First-principles data

[MACE-MPA-0 (machine-learned potential)] YNi2B2C (I4/mmm), -1% biaxial strain in the (001) plane: E(ε) − E(0) = 2.151 meV per atom, mean biaxial stress (tension positive) = -3.245 GPa
[SevenNet-l3i5 (machine-learned potential)] rock-salt TaC (Fm-3m), +0.5% biaxial strain in the (001) plane: lowest zone-centre optic mode frequency (negative when imaginary) = 479.9 cm^-1
[rev-vdW-DF2] trigonal ScCuS₂ (No. 156), -0.8% uniaxial strain along [0001]: harmonic average of the effective mass of holes over crystal directions = 0.498 m_e, E(ε) − E(0) = 0.482 meV per atom, uniaxial stress σ (positive in tension) = -1.046 GPa
[GGA-PBEsol] TiSiO4 (I-4m2), +1.2% uniaxial strain along [110] (remark: without LO-TO splitting): highest optical phonon frequency at Γ = 790 cm^-1
[HSE06] rock salt zinc(II) oxide: calculated electronic band gap = 2.54 eV [experiment: ZnO (phase not stated): band gap = 3.35 eV (bulk literature value)]
[GGA-PBEsol] rhombohedral magnesium germanium nitride (MgGeN₂) (No. 166) (remark: without LO-TO splitting): highest optical phonon frequency at Γ = 670 cm^-1
[GFN1-xTB (tight binding)] zinc blende boron phosphide, at 3 GPa: harmonic average of the effective mass of holes over crystal directions = 0.240 m_e
[GGA-PBEsol] CaZn2Sb2 (P-3m1), -2% biaxial strain in the (0001) plane (remark: doubtful: the gap is so narrow that the bands may be crossed or inverted): calculated direct band gap = 0.128 eV [experiment: unstrained CaZn2Sb2 (P-3m1): band gap = 0.26 eV (polycrystal, thermal gap from the Seebeck maximum)]